DFT results

compound & space group & case & measured & theory & remark & net magnetic moment μ [μ_B/atom] \\
\hline
V₂GdLaO₆ & No. 123 & at a pressure of 4 GPa & - & PBE & not the ground state; doubtful & 0.71 \\
MnLiAs & No. 129 & +2% axial strain in the [110] direction & - & PBE & - & 0.55 \\
PtFe & R-3m & - & PtFe (L1_0, P4/mmm): saturation moment per atom = 1.7 μB (approximate value, magnetometry) & PBEsol & - & 1.56 \\
NiNaTlF₄ & No. 107 & - & - & PBE+U & - & 0.29 \\
Fe₄Mn₃NaO₁₂ & No. 204 & - & - & PBE+U & - & 1.50 \\
SnGeRhVTe₆ & - & two-dimensional (2D) nanosheet & - & PW91 & - & 0.20 \\
V₂KO₅ & No. 59 & - & - & PBEsol & doubtful: a reported test of magnetic order or of stability may not show what is said of it & 0.12 \\
Cd₂Ni₃Co₃C₂ & No. 99 & - & - & PBE & - & 0.06 \\
Ni₃PtCo₃W & No. 115 & - & - & vdW-DF-cx & - & 0.39 \\
NbCo2Ni & P4/mmm & on the lattice of NbCo2Al & - & PBE & - & 0.83 \\
Cu2MnSnSe4 & I-42m & on the lattice of Cu2MnSnS4 & - & PBE & - & 0.57 \\
AlMn₂W & No. 225 & - & - & WC & - & 0.23 \\
NiCo₄Fe₅ & No. 65 & - & NiCo4Fe5 (alloy, Im-3m): saturation moment per atom = 2.126 μB (300 K, VSM saturation at room temperature) & PBE & - & 2.12 \\
Sn₂Au₃Co₃ & No. 38 & - & - & r2SCAN+rVV10 & - & 0.64 \\
RuFeO2F2 & C2/c & - & - & r²SCAN & - & 0.00 \\
NbTiHf₂O₈ & No. 3 & - & - & PBEsol & - & 0.06 \\
CoWHfSi₂ & No. 119 & under biaxial strain of +3% in the (001) plane, other dimensions fixed & - & PBEsol & - & 0.17 \\
MnCr₂P₃ & No. 164 & constrained to the Cr₂MnAs₃ lattice & - & PBEsol & doubtful & 1.22 \\
Pt₂CoFe₂ & No. 107 & - & - & PBEsol & - & 1.63 \\
hexagonal MnLiBO₃ & - & - & - & PBE+U & - & 0.28 \\
CaVS3 & P4mm & spins alternating (110) planes & - & PBE & - & 0.00 \\
CrPSe4 & - & sheet, +3% biaxial strain in its plane & - & LDA & - & 0.50 \\
TlMnAgO₃ & No. 62 & - & - & r²SCAN & - & 0.50 \\
CoCaF₄ & No. 65 & - & - & mBJ & - & 0.50 \\